According to DFT (PBEsol), HfTiSi2 in P2_1/m (+3.38% shear, axes [010] and [100]) has an electronic density of states near the Fermi level (within about 0.2 eV) of 0.273 states/eV per atom, a strain-induced change in total energy of 5.114 meV per atom and a shear stress τ of 3.027 GPa. At the DFT (PBEsol) level, InGa3O6 in Cm (under biaxial strain of +2% in the (010) plane) shows a volume of 11.8 Å³ per atom. At the HSE06 hybrid DFT level, Ca2TiRuO6 in I4/m (at the lattice parameters of Sr2TiRuO6) shows a maximum spin magnetic moment on a single atom of 1.198 Bohr magnetons. According to DFT (PBE), In4AsSb3 in P3m1 has an electronic density of states near the Fermi level (within about 0.2 eV) of 0.036 states/eV per atom. At the PBE+D3(BJ) level, Li2Sn2O5 in Ccc2 shows a computed E_gap of 1.97 eV. According to DFT (PBE), Ag2HBr in P4/nmm has an electron effective mass m* of 0.52 m_0. At the SevenNet-0 (machine-learned potential) level, Zr2V in P-6m2 shows an isotropic shear modulus μ (Hill approximation) of 20.09 GPa, a Hill-averaged Young's modulus of 56.45 GPa, a c11 of 124.0 GPa, a c12 of 89.20 GPa, a c13 of 77.13 GPa and a c33 of 156.1 GPa. At the HSE06 hybrid DFT level, MgZnO2 in P-6m2 shows a computed smallest valence-to-conduction band gap at the same k-point of 3.779 eV. Experimentally, MgZnO2 (alloy, P63mc) has a band gap of 4.5 eV (film).